InGa₂P₃ (Imm2, no. 44), temperature: 300 by hybrid DFT (HSE06) → largest eigenvalue of the κl tensor at 300 K (HSE06 + BTE) 59.01 W/(m K), direction-averaged LTC in the isotopically pure limit at 300 K (phonon BTE at the HSE06 level) 55.58 W/(m K), relative contribution of four-phonon processes to the scattering of heat-carrying modes at 300 K, from the Boltzmann transport equation with HSE06 17.4 %, MFP below which phonons contribute 50% of κ_lat at 300 K (HSE06, BTE) 563.3 nm, lattice thermal conductivity κa at 300 K (Boltzmann transport, HSE06 hybrid functional) 59.01 W/(m K), lattice thermal conductivity along the b axis at 300 K from the Boltzmann transport equation with HSE06 49.55 W/(m K)
Be₄Se₃S (P4̄3m, no. 215), temperature: 300 by hybrid DFT (HSE06) → largest eigenvalue of the κl tensor at 300 K (HSE06 + BTE) 70.01 W/(m K), direction-averaged LTC in the isotopically pure limit at 300 K (phonon BTE at the HSE06 level) 104.62 W/(m K), relative contribution of four-phonon processes to the scattering of heat-carrying modes at 300 K, from the Boltzmann transport equation with HSE06 5.0 %, MFP below which phonons contribute 50% of κ_lat at 300 K (HSE06, BTE) 309.4 nm, lattice thermal conductivity κa at 300 K (Boltzmann transport, HSE06 hybrid functional) 70.01 W/(m K), lattice thermal conductivity along the b axis at 300 K from the Boltzmann transport equation with HSE06 70.01 W/(m K)
BeZn₈As₆ (P2₁, no. 4), temperature: 300 by hybrid DFT (HSE06) → largest eigenvalue of the κl tensor at 300 K (HSE06 + BTE) 1.66 W/(m K), direction-averaged LTC in the isotopically pure limit at 300 K (phonon BTE at the HSE06 level) 1.61 W/(m K), relative contribution of four-phonon processes to the scattering of heat-carrying modes at 300 K, from the Boltzmann transport equation with HSE06 6.5 %, MFP below which phonons contribute 50% of κ_lat at 300 K (HSE06, BTE) 43.1 nm, lattice thermal conductivity κa at 300 K (Boltzmann transport, HSE06 hybrid functional) 1.55 W/(m K), lattice thermal conductivity along the b axis at 300 K from the Boltzmann transport equation with HSE06 1.62 W/(m K)
chalcopyrite CuAlS₂, temperature: 300 by hybrid DFT (HSE06) → largest eigenvalue of the κl tensor at 300 K (HSE06 + BTE) 6.13 W/(m K), direction-averaged LTC in the isotopically pure limit at 300 K (phonon BTE at the HSE06 level) 6.10 W/(m K), relative contribution of four-phonon processes to the scattering of heat-carrying modes at 300 K, from the Boltzmann transport equation with HSE06 14.6 %, MFP below which phonons contribute 50% of κ_lat at 300 K (HSE06, BTE) 200.9 nm, lattice thermal conductivity κa at 300 K (Boltzmann transport, HSE06 hybrid functional) 6.05 W/(m K), lattice thermal conductivity along the b axis at 300 K from the Boltzmann transport equation with HSE06 6.05 W/(m K)
half-Heusler LiZnP, temperature: 300 by hybrid DFT (HSE06) → largest eigenvalue of the κl tensor at 300 K (HSE06 + BTE) 9.18 W/(m K), direction-averaged LTC in the isotopically pure limit at 300 K (phonon BTE at the HSE06 level) 9.40 W/(m K), relative contribution of four-phonon processes to the scattering of heat-carrying modes at 300 K, from the Boltzmann transport equation with HSE06 6.0 %, MFP below which phonons contribute 50% of κ_lat at 300 K (HSE06, BTE) 128.4 nm, lattice thermal conductivity κa at 300 K (Boltzmann transport, HSE06 hybrid functional) 9.18 W/(m K), lattice thermal conductivity along the b axis at 300 K from the Boltzmann transport equation with HSE06 9.18 W/(m K)
GeSi₂N₄ (P2₁/m, no. 11), temperature: 300 by hybrid DFT (HSE06) → largest eigenvalue of the κl tensor at 300 K (HSE06 + BTE) 170.54 W/(m K), direction-averaged LTC in the isotopically pure limit at 300 K (phonon BTE at the HSE06 level) 115.27 W/(m K), relative contribution of four-phonon processes to the scattering of heat-carrying modes at 300 K, from the Boltzmann transport equation with HSE06 2.0 %, MFP below which phonons contribute 50% of κ_lat at 300 K (HSE06, BTE) 240.1 nm, lattice thermal conductivity κa at 300 K (Boltzmann transport, HSE06 hybrid functional) 67.31 W/(m K), lattice thermal conductivity along the b axis at 300 K from the Boltzmann transport equation with HSE06 170.54 W/(m K)
Tl₂La₄Ag₄Te₉ (C2/m, no. 12), temperature: 300 by hybrid DFT (HSE06) → largest eigenvalue of the κl tensor at 300 K (HSE06 + BTE) 0.43 W/(m K), direction-averaged LTC in the isotopically pure limit at 300 K (phonon BTE at the HSE06 level) 0.30 W/(m K), relative contribution of four-phonon processes to the scattering of heat-carrying modes at 300 K, from the Boltzmann transport equation with HSE06 28.8 %, MFP below which phonons contribute 50% of κ_lat at 300 K (HSE06, BTE) 1.5 nm, lattice thermal conductivity κa at 300 K (Boltzmann transport, HSE06 hybrid functional) 0.21 W/(m K), lattice thermal conductivity along the b axis at 300 K from the Boltzmann transport equation with HSE06 0.43 W/(m K)
wurtzite AlN (P63mc), temperature: 300 by hybrid DFT (HSE06) → largest eigenvalue of the κl tensor at 300 K (HSE06 + BTE) 343.68 W/(m K), direction-averaged LTC in the isotopically pure limit at 300 K (phonon BTE at the HSE06 level) 333.49 W/(m K), relative contribution of four-phonon processes to the scattering of heat-carrying modes at 300 K, from the Boltzmann transport equation with HSE06 2.0 %, MFP below which phonons contribute 50% of κ_lat at 300 K (HSE06, BTE) 260.4 nm, lattice thermal conductivity κa at 300 K (Boltzmann transport, HSE06 hybrid functional) 343.68 W/(m K), lattice thermal conductivity along the b axis at 300 K from the Boltzmann transport equation with HSE06 343.68 W/(m K); vs expt.: thermal conductivity 2.85 W/(cm K) (wurtzite, 300 K, highest measured value)
CsInSi₇Te₁₂ (P1, no. 1), temperature: 300 by hybrid DFT (HSE06) → largest eigenvalue of the κl tensor at 300 K (HSE06 + BTE) 0.19 W/(m K), direction-averaged LTC in the isotopically pure limit at 300 K (phonon BTE at the HSE06 level) 0.17 W/(m K), relative contribution of four-phonon processes to the scattering of heat-carrying modes at 300 K, from the Boltzmann transport equation with HSE06 37.6 %, MFP below which phonons contribute 50% of κ_lat at 300 K (HSE06, BTE) 7.2 nm, lattice thermal conductivity κa at 300 K (Boltzmann transport, HSE06 hybrid functional) 0.17 W/(m K), lattice thermal conductivity along the b axis at 300 K from the Boltzmann transport equation with HSE06 0.17 W/(m K)
NiPtS₂Br₂ (P3̄m1, no. 164), temperature: 300 by HSE06+D3 (remark: without scattering by spins) → largest eigenvalue of the κl tensor at 300 K (HSE06 + BTE) 41.49 W/(m K), direction-averaged LTC in the isotopically pure limit at 300 K (phonon BTE at the HSE06 level) 28.79 W/(m K), lattice thermal conductivity κa at 300 K (Boltzmann transport, HSE06 hybrid functional) 41.49 W/(m K), lattice thermal conductivity along the b axis at 300 K from the Boltzmann transport equation with HSE06 41.49 W/(m K), phonon thermal conductivity along c at 300 K from Boltzmann transport calculations with the HSE06 hybrid functional 1.25 W/(m K)
Bi₂Ti₂O₇ (P2₁, no. 4), temperature: 300 by hybrid DFT (HSE06) → largest eigenvalue of the κl tensor at 300 K (HSE06 + BTE) 1.81 W/(m K), direction-averaged LTC in the isotopically pure limit at 300 K (phonon BTE at the HSE06 level) 1.33 W/(m K), relative contribution of four-phonon processes to the scattering of heat-carrying modes at 300 K, from the Boltzmann transport equation with HSE06 17.4 %, MFP below which phonons contribute 50% of κ_lat at 300 K (HSE06, BTE) 7.4 nm, lattice thermal conductivity κa at 300 K (Boltzmann transport, HSE06 hybrid functional) 1.81 W/(m K), lattice thermal conductivity along the b axis at 300 K from the Boltzmann transport equation with HSE06 1.15 W/(m K)
LiCu2VS4 (P-42m), temperature: 300 by hybrid DFT (HSE06) → largest eigenvalue of the κl tensor at 300 K (HSE06 + BTE) 7.87 W/(m K), direction-averaged LTC in the isotopically pure limit at 300 K (phonon BTE at the HSE06 level) 6.49 W/(m K), relative contribution of four-phonon processes to the scattering of heat-carrying modes at 300 K, from the Boltzmann transport equation with HSE06 16.5 %, MFP below which phonons contribute 50% of κ_lat at 300 K (HSE06, BTE) 64.8 nm, lattice thermal conductivity κa at 300 K (Boltzmann transport, HSE06 hybrid functional) 7.87 W/(m K), lattice thermal conductivity along the b axis at 300 K from the Boltzmann transport equation with HSE06 7.87 W/(m K)
AlSiS (R3̄m, no. 166), temperature: 300 by HSE06+D3 → largest eigenvalue of the κl tensor at 300 K (HSE06 + BTE) 39.79 W/(m K), direction-averaged LTC in the isotopically pure limit at 300 K (phonon BTE at the HSE06 level) 28.47 W/(m K), relative contribution of four-phonon processes to the scattering of heat-carrying modes at 300 K, from the Boltzmann transport equation with HSE06 7.0 %, MFP below which phonons contribute 50% of κ_lat at 300 K (HSE06, BTE) 74.6 nm, lattice thermal conductivity κa at 300 K (Boltzmann transport, HSE06 hybrid functional) 39.79 W/(m K), lattice thermal conductivity along the b axis at 300 K from the Boltzmann transport equation with HSE06 39.79 W/(m K)
TaBO4 (I41/amd), temperature: 300 by hybrid DFT (HSE06) → largest eigenvalue of the κl tensor at 300 K (HSE06 + BTE) 55.80 W/(m K), direction-averaged LTC in the isotopically pure limit at 300 K (phonon BTE at the HSE06 level) 48.62 W/(m K), relative contribution of four-phonon processes to the scattering of heat-carrying modes at 300 K, from the Boltzmann transport equation with HSE06 2.4 %, MFP below which phonons contribute 50% of κ_lat at 300 K (HSE06, BTE) 197.3 nm, lattice thermal conductivity κa at 300 K (Boltzmann transport, HSE06 hybrid functional) 44.76 W/(m K), lattice thermal conductivity along the b axis at 300 K from the Boltzmann transport equation with HSE06 44.76 W/(m K)
Al₂Ti₂SnSi₂O₁₃ (P312, no. 149), temperature: 300 by hybrid DFT (HSE06) → largest eigenvalue of the κl tensor at 300 K (HSE06 + BTE) 15.72 W/(m K), direction-averaged LTC in the isotopically pure limit at 300 K (phonon BTE at the HSE06 level) 14.23 W/(m K), relative contribution of four-phonon processes to the scattering of heat-carrying modes at 300 K, from the Boltzmann transport equation with HSE06 3.0 %, MFP below which phonons contribute 50% of κ_lat at 300 K (HSE06, BTE) 123.8 nm, lattice thermal conductivity κa at 300 K (Boltzmann transport, HSE06 hybrid functional) 15.72 W/(m K), lattice thermal conductivity along the b axis at 300 K from the Boltzmann transport equation with HSE06 15.72 W/(m K)
Be₂GeSiN₄ (Pmn2₁, no. 31), temperature: 300 by hybrid DFT (HSE06) → largest eigenvalue of the κl tensor at 300 K (HSE06 + BTE) 100.12 W/(m K), direction-averaged LTC in the isotopically pure limit at 300 K (phonon BTE at the HSE06 level) 102.17 W/(m K), relative contribution of four-phonon processes to the scattering of heat-carrying modes at 300 K, from the Boltzmann transport equation with HSE06 1.2 %, MFP below which phonons contribute 50% of κ_lat at 300 K (HSE06, BTE) 294.2 nm, lattice thermal conductivity κa at 300 K (Boltzmann transport, HSE06 hybrid functional) 100.12 W/(m K), lattice thermal conductivity along the b axis at 300 K from the Boltzmann transport equation with HSE06 73.67 W/(m K)
Mg2HgZn2Se5 (I-4m2), temperature: 300 by hybrid DFT (HSE06) → largest eigenvalue of the κl tensor at 300 K (HSE06 + BTE) 4.23 W/(m K), direction-averaged LTC in the isotopically pure limit at 300 K (phonon BTE at the HSE06 level) 3.60 W/(m K), relative contribution of four-phonon processes to the scattering of heat-carrying modes at 300 K, from the Boltzmann transport equation with HSE06 20.9 %, MFP below which phonons contribute 50% of κ_lat at 300 K (HSE06, BTE) 25.4 nm, lattice thermal conductivity κa at 300 K (Boltzmann transport, HSE06 hybrid functional) 4.23 W/(m K), lattice thermal conductivity along the b axis at 300 K from the Boltzmann transport equation with HSE06 4.23 W/(m K)
Mg4HgS5 (R3m) by hybrid DFT (HSE06) → largest eigenvalue of the κl tensor at 300 K (HSE06 + BTE) 11.04 W/(m K), proportion of κ_lat remaining with grain-boundary scattering in 50 nm grains at 300 K (HSE06 hybrid functional) 63 %
CuBe₂CoO₄ (P3̄m1, no. 164), temperature: 300 by hybrid DFT (HSE06) → largest eigenvalue of the κl tensor at 300 K (HSE06 + BTE) 155.81 W/(m K), direction-averaged LTC in the isotopically pure limit at 300 K (phonon BTE at the HSE06 level) 129.66 W/(m K), relative contribution of four-phonon processes to the scattering of heat-carrying modes at 300 K, from the Boltzmann transport equation with HSE06 5.4 %, MFP below which phonons contribute 50% of κ_lat at 300 K (HSE06, BTE) 84.3 nm, lattice thermal conductivity κa at 300 K (Boltzmann transport, HSE06 hybrid functional) 155.81 W/(m K), lattice thermal conductivity along the b axis at 300 K from the Boltzmann transport equation with HSE06 155.81 W/(m K)
La₃Bi₂ThHO₃ (Pmm2, no. 25), temperature: 300 by hybrid DFT (HSE06) → largest eigenvalue of the κl tensor at 300 K (HSE06 + BTE) 5.70 W/(m K), direction-averaged LTC in the isotopically pure limit at 300 K (phonon BTE at the HSE06 level) 4.38 W/(m K), relative contribution of four-phonon processes to the scattering of heat-carrying modes at 300 K, from the Boltzmann transport equation with HSE06 8.0 %, MFP below which phonons contribute 50% of κ_lat at 300 K (HSE06, BTE) 22.5 nm, lattice thermal conductivity κa at 300 K (Boltzmann transport, HSE06 hybrid functional) 5.70 W/(m K), lattice thermal conductivity along the b axis at 300 K from the Boltzmann transport equation with HSE06 5.40 W/(m K)
MgTiSb₂O₈ (Cmm2, no. 35), temperature: 300, grain: 20 by hybrid DFT (HSE06) → largest eigenvalue of the κl tensor at 300 K (HSE06 + BTE) 23.54 W/(m K), direction-averaged LTC in the isotopically pure limit at 300 K (phonon BTE at the HSE06 level) 19.44 W/(m K), relative contribution of four-phonon processes to the scattering of heat-carrying modes at 300 K, from the Boltzmann transport equation with HSE06 3.7 %, MFP below which phonons contribute 50% of κ_lat at 300 K (HSE06, BTE) 75.7 nm, lattice thermal conductivity κa at 300 K (Boltzmann transport, HSE06 hybrid functional) 15.68 W/(m K), lattice thermal conductivity along the b axis at 300 K from the Boltzmann transport equation with HSE06 23.54 W/(m K)
Li₂BeSiO₄ (I4̄, no. 82), temperature: 300 by hybrid DFT (HSE06) → largest eigenvalue of the κl tensor at 300 K (HSE06 + BTE) 30.56 W/(m K), direction-averaged LTC in the isotopically pure limit at 300 K (phonon BTE at the HSE06 level) 28.05 W/(m K), relative contribution of four-phonon processes to the scattering of heat-carrying modes at 300 K, from the Boltzmann transport equation with HSE06 4.4 %, MFP below which phonons contribute 50% of κ_lat at 300 K (HSE06, BTE) 44.8 nm, lattice thermal conductivity κa at 300 K (Boltzmann transport, HSE06 hybrid functional) 25.80 W/(m K), lattice thermal conductivity along the b axis at 300 K from the Boltzmann transport equation with HSE06 25.80 W/(m K)
AlTaO4 (I41md), temperature: 300 by hybrid DFT (HSE06) → largest eigenvalue of the κl tensor at 300 K (HSE06 + BTE) 10.87 W/(m K), direction-averaged LTC in the isotopically pure limit at 300 K (phonon BTE at the HSE06 level) 10.79 W/(m K), relative contribution of four-phonon processes to the scattering of heat-carrying modes at 300 K, from the Boltzmann transport equation with HSE06 4.8 %, MFP below which phonons contribute 50% of κ_lat at 300 K (HSE06, BTE) 43.5 nm, lattice thermal conductivity κa at 300 K (Boltzmann transport, HSE06 hybrid functional) 10.87 W/(m K), lattice thermal conductivity along the b axis at 300 K from the Boltzmann transport equation with HSE06 10.87 W/(m K); vs expt.: AlTaO4 (C2/m): thermal conductivity 3.9 W/(m K) (polycrystal, 94.5% dense, 298 K, laser flash with DSC heat capacity)
CuAu-ordered CuInTe₂, temperature: 300 by hybrid DFT (HSE06) → largest eigenvalue of the κl tensor at 300 K (HSE06 + BTE) 8.11 W/(m K), direction-averaged LTC in the isotopically pure limit at 300 K (phonon BTE at the HSE06 level) 7.66 W/(m K), 4ph share of heat-carrying phonon scattering at T = 300 K in HSE06 18 %, MFP below which phonons contribute 50% of κ_lat at 300 K (HSE06, BTE) 89.4 nm, lattice thermal conductivity κa at 300 K (Boltzmann transport, HSE06 hybrid functional) 8.11 W/(m K), lattice thermal conductivity along the b axis at 300 K from the Boltzmann transport equation with HSE06 8.11 W/(m K); vs expt.: CuInTe2 (chalcopyrite, I-42d): thermal conductivity 4.9 W/(m K) (300 K)